Computed values

Crystal	Space group	Method	Result	experiment
HfTi4Rh	C2/m	DFT-r2SCAN	net moment 0.00 μB/atom	-
UY2Na3S6	C2/m	DFT-r2SCAN	nearest neighbours (Y–S) 2.76 Å; nearest neighbours (U–S) 2.82 Å; nearest neighbours (Na–S) 2.89 Å	-
Y5Co2Ag	I4/mcm	DFT-r2SCAN	states at the Fermi level per eV per atom of its element (Y 4d) 0.79; states at the Fermi level per eV per atom of its element (Co 3d) 0.44; states at the Fermi level per eV per atom of its element (Ag 4d) 0.038	-
Zn4B2O7	C2	DFT-r2SCAN	r2SCAN gap without the coupling 2.46 eV	-
TiY	Pbcm	DFT-r2SCAN	electrons per atom (filled shells, Y 4d) 2.1; band centre from the Fermi level (filled shells, Y 4d) -1.25 eV; electrons per atom (filled shells, Ti 3d) 2.9; band centre from the Fermi level (filled shells, Ti 3d) -1.18 eV	-
NbTiFeO6	P4_2nm	r²SCAN+U	nearest neighbours (Ti–O) 1.96 Å; nearest neighbours (Nb–O) 1.97 Å; nearest neighbours (Fe–O) 2.01 Å	-
C10H8N2O2	Pc	r²SCAN+rVV10 shifted to the HSE06 gap	refractive index at 589 nm (at 29° from a) 1.56; refractive index at 589 nm (along b) 1.95; refractive index at 589 nm (at 17° from c) 2.16	-
FeNi2Ir	I-4m2	DFT-r2SCAN	net moment 0.00 μB/atom	-
CaP2F12	P-4m2	r²SCAN+rVV10 shifted to the HSE06 gap	refractive index at long wavelengths 1.37; electronic permittivity 1.89; refractive index at 589 nm 1.38; birefringence at long wavelengths 0.002; birefringence at 589 nm 0.002; Abbe number 140	-
IrPdCaO6	P-31c	DFT-r2SCAN	energy above hull 14 meV/atom; cohesive energy 4.63 eV/atom; density 6.27 g/cm³; formation energy with spin-orbit coupling -1.269 eV/atom	-
AlHg2CuS4	I-4	DFT-r2SCAN	band centre from the valence band top (filled shells, S 3p) -3.54 eV	-
CsAgFeCl6	C2	DFT-HSE06	calculated band gap 1.56 eV	-
Al2IrV	P4/mmm	DFT-r2SCAN	absorption of a small sphere in water (400 to 700 nm) 13 μm²/μm³; absorption of a small sphere in water (700 to 1350 nm) 2.8 μm²/μm³	-
Al2FeB2	P4/mbm	DFT-r2SCAN	mean Bader charge (Fe) -0.74 e; mean Bader charge (Al) 2.27 e; mean Bader charge (B) -1.90 e	-
RuY4Ge8	Pmm2	DFT-r2SCAN	permittivity at 633 nm (ε1) -0.45; permittivity at 633 nm (ε2) 14	-
VUCsO6	P2_1/c	DFT-r2SCAN	volume 17.6 Å³/atom	volume = 17.31 Å³/atom (diffraction)
BiAu3Sr2	Fmmm	DFT-r2SCAN	absorption of a small sphere in water (400 to 700 nm) 21 μm²/μm³; absorption of a small sphere in water (700 to 1350 nm) 4.6 μm²/μm³	-
HfZr2PdCu2Al3	Amm2	DFT-r2SCAN	plasma frequency 2.64 eV; rms Fermi velocity 3.28 ×10⁵ m/s; resistivity times mean free path 24.6 ×10⁻¹⁶ Ω m²; lowest plasma frequency 1.92 eV; highest plasma frequency 3.61 eV; resistivity times mean free path along best axis 14.3 ×10⁻¹⁶ Ω m²	-
Eu5V3O7S6	Pmmn	DFT-r2SCAN	states at the Fermi level 0.89 per eV per atom	-
Pr2O2BrCl	P4mm	DFT-r2SCAN	nearest neighbours (Pr–O) 2.36 Å; nearest neighbours (Pr–Cl) 3.19 Å; nearest neighbours (Pr–Br) 3.28 Å	-
Ir2Ta	I4_1/amd	DFT-r2SCAN	energy of formation -0.72 eV/atom	-
Cu3Pd4Si	I4/mmm	DFT-r2SCAN	nearest neighbours (Pd–Cu) 2.55 Å; nearest neighbours (Pd–Si) 2.55 Å	-
Al3Au2MgCa2	Cm	DFT-r2SCAN	interband ε2 (3 eV) 12; interband ε2 (5 eV) 4.1	-
BiAgS2	C2/c	r²SCAN + spin-orbit coupling	valence spin splitting 0.00 meV; valence spin splitting coefficient α 0.00 eV Å; conduction spin splitting 0.00 meV; conduction spin splitting coefficient α 0.00 eV Å	-